According to r2SCAN+D3(BJ)-ATM, Na$_2$LaSbTe$_4$ in No. 10 has a hole effective mass (harmonic mean over directions) of 0.352 mₑ.

According to DFT-PBEsol, Li2Ga2SeTe3 in C2 has a hole effective mass (harmonic mean over directions) of 0.341 mₑ, a VRH shear modulus G of 13.75 GPa, a modulus of elasticity (Hill average) of 36.00 GPa, a Poisson's ratio (Voigt–Reuss–Hill average) of 0.309 and a longitudinal sound speed in the polycrystalline material of 3.280 km s⁻¹.

At the DFT-PBEsol level, BaSI in No. 71 shows a hole effective mass (harmonic mean over directions) of 2.865 mₑ, a VRH shear modulus G of 7.23 GPa, a modulus of elasticity (Hill average) of 19.36 GPa, a Poisson's ratio (Voigt–Reuss–Hill average) of 0.339 and a longitudinal sound speed in the polycrystalline material of 2.609 km s⁻¹.

At the DFT-r2SCAN level, Rb$_3$ScAl$_2$Sb$_3$H$_3$ in No. 146 (remark: doubtful) shows a hole effective mass (harmonic mean over directions) of 1.112 mₑ.

At the DFT-r2SCAN level, HgCd3STe3 in R3m (remark: doubtful: the gap is so narrow that the bands may be inverted) shows a hole effective mass (harmonic mean over directions) of 0.094 mₑ.

According to DFT-PBEsol, Ag$_2$TiS$_3$ in No. 9 has a hole effective mass (harmonic mean over directions) of 0.908 mₑ, a VRH shear modulus G of 9.04 GPa, a modulus of elasticity (Hill average) of 25.47 GPa, a Γ-point frequency of the computational cell's topmost phonon branch of 435.4 cm⁻¹, a Poisson's ratio (Voigt–Reuss–Hill average) of 0.409 and a longitudinal sound speed in the polycrystalline material of 3.569 km s⁻¹.

At the PBEsol+U level, Cs$_2$VMnF$_6$ in No. 225 (remark: doubtful) shows a hole effective mass (harmonic mean over directions) of 9.333 mₑ.

As measured, CaAgSb (Pnma) has a hole mass of 0.5 m_e (polycrystal, 323 K, Seebeck and Hall data). According to r2SCAN+D3(BJ), CaAgSb in F-43m (remark: doubtful: the gap is so narrow that the bands may be inverted) has a hole effective mass (harmonic mean over directions) of 0.094 mₑ.